DFT results

[DFT-r2SCAN] La3ScO6 (#8): cell volume per atom = 16.0 Å³/atom
[revPBE+D3(BJ)] Na3K2F5 (#166): cell volume per atom = 15.3 Å³/atom
[PET-OMat-S+D3(BJ) (machine-learned potential)] MgZnO2 (#8): cell volume per atom = 12.0 Å³/atom
[PET-OMAD-S (machine-learned potential)] Ta2ZrN3 (#189): cell volume per atom = 11.6 Å³/atom
[SevenNet-l3i5 (machine-learned potential)] InCuO (Cmme) (remark: doubtful: it relaxed to a cell whose proportions differ from the given one's by over 8%): cell volume per atom = 17.6 Å³/atom
[DFT-PBE] NbMo (Cmmm), +1.5% biaxial strain in the (100) plane: cell volume per atom = 17.1 Å³/atom
[vdW-DF-cx] Ag2PbO2 (C2/c), +1.5% biaxial strain in the (001) plane: cell volume per atom = 17.1 Å³/atom [experiment: unstrained Ag2PbO2 (C2/c): volume 17.30 Å³/atom (diffraction)]
[DFT-PBEsol] ZnP2O6 (Cc), +0.5% uniaxial strain along [010]: cell volume per atom = 13.5 Å³/atom [experiment: unstrained ZnP2O6 (Cc): volume 13.17 Å³/atom (293 K, diffraction)]
[DFT-PBE] PbCaRu2O6 (#121): cell volume per atom = 12.2 Å³/atom
[SevenNet-l3i5 (machine-learned potential)] HfSiO4 (#51): cell volume per atom = 23.1 Å³/atom [experiment: HfSiO4 (I41/amd): volume 10.73 Å³/atom (diffraction)]
[DFT (LDA)] Cs2AgScCl6 (#123): cell volume per atom = 26.6 Å³/atom
[DFT-r2SCAN] Ta2TiC3 (#164), -2.25% isotropic strain within the (11-20) plane: cell volume per atom = 10.5 Å³/atom